Calculated properties

Calculations on BaNi4O8 (R-3m, rhombohedral) with r2SCAN+U yield a bulk modulus K of 98 GPa.
Calculations on GaAl2Sb3 (Cc, monoclinic) with r2SCAN+rVV10 yield a bulk modulus K of 57 GPa.
Calculations on Cs2MgSiO4 (Cmc21, orthorhombic) with r2SCAN+U yield a bulk modulus K of 35 GPa.
Calculations on Sb4SeS2 (R-3m) with r2SCAN+D4 yield a bulk modulus K of 34 GPa.
With r2SCAN+rVV10, we obtain for BaMn2O4 (P21/m, monoclinic) a bulk modulus K of 104 GPa.
Calculations on Dion–Jacobson layered perovskite CsSr2Nb3O10 with r2SCAN yield a bulk modulus K of 97 GPa.
Calculations on CaWO4 (C2/c) with r2SCAN yield a bulk modulus K of 93 GPa. In experiments on CaWO4 (I41/a), the bulk modulus is 78 GPa.
Calculations on Hf4NiN2 (Cmcm, orthorhombic) with r2SCAN yield a bulk modulus K of 208 GPa.
With r2SCAN+rVV10, we obtain for KGe3AsP2 (Pnma, orthorhombic) a bulk modulus K of 20 GPa.
With r2SCAN+rVV10, we obtain for Tl2S (P-3m1) a bulk modulus K of 21 GPa.
Calculations on Gd2Ge2O7 (P1) with r2SCAN yield a bulk modulus K of 121 GPa.
Calculations on Ca5Tl2Bi6 (Pbam) with r2SCAN+rVV10 yield a bulk modulus K of 34 GPa.
With r2SCAN+rVV10, we obtain for RhSn2 (Cmce, orthorhombic) a bulk modulus K of 122 GPa.
With r2SCAN+U, we obtain for β-BiFeO3 a bulk modulus K of 181 GPa. Measurements on BiFeO3 (R3c) find a bulk modulus of 100 GPa (powder, synchrotron XRD in a diamond anvil cell at room temperature).
Calculations on AgSn2Se3 (Immm) with r2SCAN+rVV10 yield a bulk modulus K of 65 GPa.
With r2SCAN+rVV10, we obtain for Bi4As2Se3 (P-3m1) a bulk modulus K of 39 GPa.
With r2SCAN+rVV10, we obtain for Sc3GeS2 (Immm, orthorhombic) a bulk modulus K of 97 GPa.
Calculations on Tl2SbAsO6 (R3) with r2SCAN+rVV10 yield a bulk modulus K of 43 GPa.
Calculations on CsCl-type LiPd (Pm-3m, cubic) with r2SCAN yield a bulk modulus K of 82 GPa.
Calculations on TiMo2Si6 (C222, orthorhombic) with r2SCAN yield a bulk modulus K of 195 GPa.
With r2SCAN, we obtain for K3ScV2O8 (P-3m1) a bulk modulus K of 56 GPa.
With r2SCAN, we obtain for Ba6Nb5S17 (P1, triclinic) a bulk modulus K of 36 GPa.
With r2SCAN, we obtain for ScNi3B2 (Imma, orthorhombic) a bulk modulus K of 220 GPa.
Calculations on Cu2FeSnSe4 (I-42m) with r2SCAN yield a bulk modulus K of 64 GPa.
Calculations on Fe5Pd (Cmmm, orthorhombic) with r2SCAN yield a bulk modulus K of 176 GPa.
Calculations on HoRh2 (Fd-3m) with r2SCAN yield a bulk modulus K of 172 GPa.
Calculations on Sc2Ti3Si4 (Pnma, orthorhombic) with r2SCAN yield a bulk modulus K of 124 GPa.
With r2SCAN, we obtain for V6CoRh (Pm-3, cubic) a bulk modulus K of 223 GPa.
Calculations on PaVO5 (Pbcm, orthorhombic) with r2SCAN yield a bulk modulus K of 157 GPa.
Calculations on rhombohedral BiAlO3 (R3c, rhombohedral) with r2SCAN+rVV10 yield a bulk modulus K of 144 GPa.
Calculations on K2PdTe2 (Immm, orthorhombic) with r2SCAN+rVV10 yield a bulk modulus K of 27 GPa.
Calculations on MnCo3Si4 (R3) with r2SCAN yield a bulk modulus K of 229 GPa.